We ran r2SCAN+D3(BJ)-ATM on Mg2Hf2SbAs (Cmcm) (+1% biaxial strain in the (001) plane) and found that its volume is 21.6 Å³/atom. When Y5HfN6 (C2/m) (under an applied pressure of 5 GPa) is calculated with HSE06, the volume is 13.5 Å³/atom. We ran PET-OMat-S (machine-learned potential) on Y2ScZn6Al6 (Fmmm) and found that its volume is 18.2 Å³/atom. Experimentally, PbI2 (R-3m) has a volume of 41.84 Å³/atom (diffraction). When PbI2 (Pnma) is calculated with r²SCAN, the volume is 45.8 Å³/atom. When FeCo4Pd2Pt3 (Pmm2) (under an applied pressure of 15 GPa) is calculated with SevenNet-l3i5 (machine-learned potential), the volume is 12.7 Å³/atom. We ran HSE06 on CdZn3Se3Te (Imm2) and found that its volume is 26.0 Å³/atom. We ran r2SCAN+D3(BJ) on C2H4Sb4 (P2_1/c) and found that its volume is 17.9 Å³/atom. When In3BP4 (R-3m) (under an applied pressure of 6 GPa) is calculated with PBEsol, the volume is 16.6 Å³/atom. When C6H12Se2 (P-1) is calculated with PET-OMAD-S+D3(BJ) (machine-learned potential), the volume is 9.7 Å³/atom. When In4AlP3Sb2 (Imm2) is calculated with PBEsol, the volume is 27.7 Å³/atom. We ran MACE-MPA-0+D3(BJ) (machine-learned potential) on BaBi2HfO6 (R3) and found that its volume is 16.4 Å³/atom. We ran CHGNet 0.3.0 (machine-learned potential) on Ir4Pt6Ni2CuAu3 (P1) (at 1.5 GPa) and found that its volume is 15.0 Å³/atom.